| formula | symmetry | system | theory | remark | result | measured |
|---|---|---|---|---|---|---|
| Mg$_2$AgGaSe$_4$ | I-42m | [100]–[001] shear strain: +3.38% | DFT (LDA) | - | strain energy E$_s$ 2.195 meV/atom; shearing stress 0.807 GPa | - |
| Cs2FeCdC6N6 | Fm-3m | at 2 GPa | DFT-PBEsol | without LO-TO splitting | highest Γ-point phonon frequency 2208 cm⁻¹ | - |
| Ca3MgC8 | Immm | - | DFT-r2SCAN | - | conduction-band effective mass 0.48 m0 | - |
| ScNi$_5$ | F-43m | biaxial ε$_∥$ = -0.8%, (111) plane | DFT-r2SCAN | - | cell volume per atom 12 A^3/atom | unstrained ScNi5 (P6/mmm): volume 12.34 Å³/atom (diffraction) |
| Fr6H2BrCl3 | Cm | - | PBE0+SOC | - | calculated energy gap 4.3 eV | - |
| stannite Cu2ZnGeSe4 | I-42m | +2% biaxial strain in the (001) plane | DFT-PBEsol | - | cell volume per atom 22 A^3/atom | unstrained Cu2ZnGeSe4 (I-42m): volume 21.73 Å³/atom (diffraction) |
| ordered Ba$_{1.5}$Sr$_{0.5}$Ag$_2$Se$_3$ | Cm | - | r2SCAN+D3(BJ)-ATM | doubtful: it includes the strain energy of another functional's geometry | heat of formation -1.4 eV atom⁻¹ | - |
| TiSiC$_2$ | P-4m2 | - | PET-MAD-S 1.6 (machine-learned potential) | - | heat of formation -0.2 eV atom⁻¹ | - |
| TiFeCoGa | F-43m | - | HSEsol | - | calculated energy gap 1.0 eV | - |
| MoCo | P4/mmm | -1% biaxial strain in the (001) plane | DFT-r2SCAN | - | lattice strain perpendicular to the (001) planes 0.821 % | - |
| ordered Ga$_{0.2}$In$_{0.8}$P$_{0.4}$As$_{0.6}$ | I-4m2 | - | AM05 | - | cell volume per atom 26 A^3/atom | - |
| Pd$_3$In | Pm-3m | under uniaxial strain of +1.6% in the [110] direction | DFT-PBEsol | without LO-TO splitting | highest Γ-point phonon frequency 205 cm⁻¹ | - |
| CoPtB$_2$ | Amm2 | - | DFT-r2SCAN | - | lowest Γ-point phonon frequency excluding acoustic modes (imaginary reported as negative) 169.0 cm⁻¹ | - |
| Rh$_3$P$_2$ | P-4m2 | - | DFT-r2SCAN | - | heat of formation -0.8 eV atom⁻¹ | - |
| SnSi3 | P-4m2 | at 0.5 GPa | DFT-r2SCAN | - | lowest Γ-point phonon frequency excluding acoustic modes (imaginary reported as negative) 106.7 cm⁻¹; mean κ$_{lat}$ (T = 300 K) 61.98 W/mK; 300 K lattice thermal conductivity (LTC) transverse to the c axis 68.40 W/mK; c-axis component of the lattice thermal conductivity tensor at 300 K 49.14 W/mK; κ$_l$,avg (300 K, no isotope scattering) 69.49 W/mK | - |
| Rb3LuBrCl5 | P1 | - | r2SCAN+D3(BJ)-ATM+SOC | - | heat of formation -2.4 eV atom⁻¹ | - |